Calculated properties

| Formula | Symmetry | Case | Theory | Result | lab value |
|---|---|---|---|---|---|
| O8Pb3Sn | Immm, #71 | - | DFT (r2SCAN) | magnetic moment per atom 0.00 μ_B/atom | - |
| Fe13Ge2 | P-1, #2 | (023)-oriented surface | DFT (r2SCAN) | surface energy σ 2.17 J/m2 | - |
| aluminium diboride | P6/mmm, #191 | - | r²SCAN+rVV10 | enthalpy of formation -0.05 eV per atom | formation enthalpy -67 kJ/mol (hexagonal) |
| La2NiO6Zn | P21/c, #14 | - | r²SCAN+U | enthalpy of formation -2.55 eV per atom | - |
| Bi3Pt2Sb | P21, #4 | - | DFT (r2SCAN) | enthalpy of formation -0.32 eV per atom | - |
| ordered Mg0.5Zn0.5O | Pmc21, #26 | - | DD-r²SCANH with spin-orbit coupling | difference between the lowest direct and fundamental band gaps (E_dir − Eg) in DD-r2SCANH 0.00 eV | - |
| Hf2Se2Si | R-3m, #166 | - | r²SCAN+rVV10 | enthalpy of formation -1.14 eV per atom | - |
| AgGaTe3Zn | I-42d, #122 | - | r²SCAN+rVV10 | magnetic moment per atom 0.00 μ_B/atom | - |
| GaS6Y3 | Cmc21, #36 | - | G0W0@r²SCAN (with r²SCAN's spin-orbit coupling added) | calculated spin-orbit-corrected G0W0 minimum direct gap 3.56 eV; calculated energy difference between the lowest direct and fundamental quasiparticle gaps (G₀W₀ including spin–orbit coupling) 0.02 eV | - |
| Co4O9Ta2 | P-3c1, #165 | - | r²SCAN+U+rVV10 | K0 185 GPa | bulk modulus 170.6 GPa (equation-of-state fit to high-pressure cell volumes) |
| AlLu3 | P63/mmc, #194 | (10-12)-oriented surface | DFT (r2SCAN) | work function φ 3.29 eV | - |
| Mg3SeS2 | C2/c | - | hybrid DFT (HSE06) | calculated VBM–CBM gap 3.34 eV | - |
| CaLaPt8B2 | P6/mmm | - | DFT (r2SCAN) | crystallographic density Dx 14.87 g/cc; formation energy with respect to competing phases -25 meV/atom; cohesion energy 6.17 eV per atom; DOS(EF) 0.30 per eV per atom | - |
| AuCaGa | Pnma, #62 | - | DFT-PBEsol | crystallographic density Dx 8.20 g/cc; formation energy with respect to competing phases -33 meV/atom; DOS(EF) 0.43 per eV per atom | - |
| Ti5CN4 | C2/m | - | DFT (r2SCAN) | K0 289 GPa | - |
| BYF | C2/m, #12 | temperature: 300 | hybrid DFT (HSE06) | phonon thermal conductivity along c at 300 K from Boltzmann transport calculations with the HSE06 hybrid functional 2.56 W/m·K | thermal conductivity 3.5 W/(m K) (monoclinic, 300 K) |
| Al2Ca3Sb4 | Pnnm, #58 | (100)-oriented surface | DFT (r2SCAN) | ionisation energy 3.68 eV | - |
| AlBi2BrCl4Se2 | P-1, #2 | - | hybrid DFT (HSE06) | calculated VBM–CBM gap 1.83 eV | - |
| BaNb8O14 | Pbam, #55 | - | DFT (r2SCAN) | magnetic moment per atom 0.00 μ_B/atom | - |
| ordered AgGa0.5Al0.5S2 | I-4, #82 | - | the Bethe-Salpeter equation for an X-ray absorption spectrum (on r²SCAN's bands) | BSE absorption cross-section at the first S K-edge peak 0.24 Mb | - |
| CdS4SnTl2 | I-42m, #121 | - | r²SCAN+rVV10 | enthalpy of formation -0.58 eV per atom | - |
| calcite-type indium(III) borate | R-3c, #167 | - | r²SCAN+rVV10 | magnetic moment per atom 0.00 μ_B/atom | - |
| Mg2O5Te | C2/c, #15 | - | hybrid DFT (HSE06) | calculated VBM–CBM gap 4.40 eV | - |
| Sr2LaFe2O7 | I4/mmm | - | DFT (r2SCAN) | enthalpy of formation -2.63 eV per atom | - |